First-principles data

Calculations on PtCo2Fe2 (space group #107) with MACE-MPA-0 (machine-learned potential) (remark: doubtful: it relaxed to a cell whose proportions differ from the given one's by over 8%; without LO-TO splitting) yield a highest optical phonon frequency at Γ of 235 cm^-1.
In the lab, unstrained SiC (β (3C), F-43m) shows a density of 3.21 g/cm³ (293 K). In the lab, unstrained SiC (β, F-43m) shows a = 4.358 Å. With PBE, we obtain for β-carborundum (+1% biaxial strain in the (111) plane) a unit-cell edge length a of 4.404 angstrom, a crystal density of 3.118 g/cm3, a mean nearest-neighbor separation of 1.897 angstrom, a distance from carbon to the closest atom in its first coordination shell of 1.897 angstrom, a largest C–ligand distance in the first coordination shell of 1.910 angstrom and a strain perpendicular to the (111) plane of -0.194 %.
With r²SCAN, we obtain for Cu3IBr2 (space group #164) an average volume per atom of 21 Å3/atom.
Measurements on PbSnO3 (Fd-3m) find a volume of 15.39 Å³/atom (diffraction). Calculations on cubic perovskite lead metastannate (space group #221) with r²SCAN yield an average volume per atom of 14 Å3/atom.
Calculations on Cu3NiAs2 (space group #115) with SCAN yield a density of states N(E) averaged over approximately E_F ± 0.2 eV of 0.378 states/eV per atom.
With PBE, we obtain for Al2Mn6Nd3 (space group #121) a unit-cell edge length a of 9.396 angstrom and a unit-cell edge length c of 9.463 angstrom.
Calculations on an ultrathin sheet of WSe2 (tungsten(IV) selenide) (+4% biaxial strain in its plane) with GFN1-xTB (tight binding) (remark: without LO-TO splitting) yield a highest optical phonon frequency at Γ of 293 cm^-1.
With PET-MAD-S 1.6 (machine-learned potential), we obtain for RuWN2 (space group #194) a G_VRH of 85.17 GPa, a Young's modulus (Voigt–Reuss–Hill average) of 233.9 GPa, an elastic stiffness c11 of 406.8 GPa, an elastic stiffness c12 of 252.1 GPa, an elastic stiffness c13 of 254.1 GPa and an elastic stiffness c33 of 435.7 GPa.
Calculations on Al6PAs3Sb2 (space group #156) with MACE-MPA-0 (machine-learned potential) (remark: without LO-TO splitting) yield a highest optical phonon frequency at Γ of 269 cm^-1.
Experiment gives unstrained NaScSe2O6 (Pnma) an optical gap of 5.5 eV (298 K, UV-vis diffuse reflectance). Calculations on NaScSe2O6 (space group Pnma) (+4.5% shear strain between [010] and [100]) with mBJ yield a theoretical smallest valence-to-conduction band gap at the same k-point of 4.962 eV.
Calculations on CoNiB2 (space group #31) with RPBE (remark: doubtful: it includes the strain energy of another functional's geometry) yield an enthalpy of formation of -0.3 eV per atom.
With HSE06@PBE, we obtain for CdPbSSe (space group #156) (+1% uniaxial strain along [11-20]) a theoretical band-gap energy of 1.1 eV.